Benchmark for Th2N2Se (P-3m1)

Lattice constant c
- calculated, HSE06 hybrid DFT: 7.165 Å
- calculated, DFT (PBEsol): 7.104 Å
- calculated, r2SCAN meta-GGA: 7.194 Å
- lab: 7.156 Å (Ce2O2S type, X-ray diffraction)

Lattice constant a
- calculated, r2SCAN meta-GGA: 4.04 Å
- calculated, HSE06 hybrid DFT: 4.025 Å
- calculated, DFT (PBEsol): 4.006 Å
- lab: 4.029 Å (X-ray diffraction)

Density
- calculated, r²SCAN+rVV10: 9.42 g/cm³
- calculated, DFT (PBE): 9.31 g/cm³
- calculated, DFT (PBEsol): 9.606 g/cm³
- calculated, HSE06 hybrid DFT: 9.44 g/cm³
- calculated, r2SCAN meta-GGA: 9.32 g/cm³
- lab: 9.43 g/cm³ (Ce2O2S type, X-ray density, X-ray diffraction)